Calculations on RbTlIn3Br5 (P1) with r2SCAN+rVV10 yield a mean atomic volume of 31.6 Å^3/atom. With r²SCAN, we obtain for NASICON-type Zr2Na4Si3O12 a mean atomic volume of 12.9 Å^3/atom. Experimentally, it has a volume of 12.56 Å³/atom (diffraction). With rev-vdW-DF2, we obtain for Sb2PoSe2 (R-3m) a mean atomic volume of 29.6 Å^3/atom. With r²SCAN, we obtain for Al3K4Si3O12Cl sodalite a mean atomic volume of 17.4 Å^3/atom. With r²SCAN, we obtain for Sn4NiBa (Cmcm) a mean atomic volume of 25.6 Å^3/atom. Calculations on Mg2CaSi2 (P4/mmm) with r²SCAN yield a mean atomic volume of 21.3 Å^3/atom. With PBE0, we obtain for Cs2HfF6 (Fm-3m) a mean atomic volume of 23.1 Å^3/atom. Measurements on Cs2HfF6 (P-3m1) find a volume of 19.65 Å³/atom (diffraction). Calculations on TaAcO4 (C2/c) with r²SCAN yield a mean atomic volume of 15.1 Å^3/atom. With r²SCAN, we obtain for RuZr6Sb2 (P-6) a mean atomic volume of 22.1 Å^3/atom. With r2SCAN+rVV10, we obtain for AgLi3B4 (P-6m2) a mean atomic volume of 10.6 Å^3/atom. Calculations on InZn2AgTe4 (I-4) with r2SCAN+rVV10 yield a mean atomic volume of 30.6 Å^3/atom. Calculations on Ta2TcSbS6 (Amm2) with optB86b-vdW yield a mean atomic volume of 19.3 Å^3/atom. Calculations on CaZnSbH (P4/nmm) with r²SCAN yield a mean atomic volume of 19.4 Å^3/atom. With r2SCAN+rVV10, we obtain for BaSi2Se5 (Fd-3m) a mean atomic volume of 28.7 Å^3/atom. With r²SCAN, we obtain for NaHfRuH6 (R3) a mean atomic volume of 8.3 Å^3/atom. With r²SCAN, we obtain for SrRh4Ga3Ge3 (P-6m2) a mean atomic volume of 16.7 Å^3/atom. Calculations on MoScO4 (C2/m) with r2SCAN+rVV10 yield a mean atomic volume of 11.4 Å^3/atom. Calculations on Cs2Cl3 (P42/mnm) with r2SCAN+rVV10 yield a mean atomic volume of 39.6 Å^3/atom. With r2SCAN+rVV10, we obtain for KRbI2O4F4 (P21) a mean atomic volume of 17.2 Å^3/atom. Calculations on VCs3O4 (Imm2) with r2SCAN+rVV10 yield a mean atomic volume of 23.1 Å^3/atom. With r2SCAN+D4, we obtain for Li2Ti3N7 (R-3m) a mean atomic volume of 9.5 Å^3/atom. With GGA-PBEsol, we obtain for Sc2Se3 (R-3) a mean atomic volume of 23.7 Å^3/atom. Calculations on Cu4PS (P4/mmm) with r²SCAN yield a mean atomic volume of 13.9 Å^3/atom. With LDA, we obtain for GaNi3Te2 (P63/mmc) a mean atomic volume of 17.0 Å^3/atom.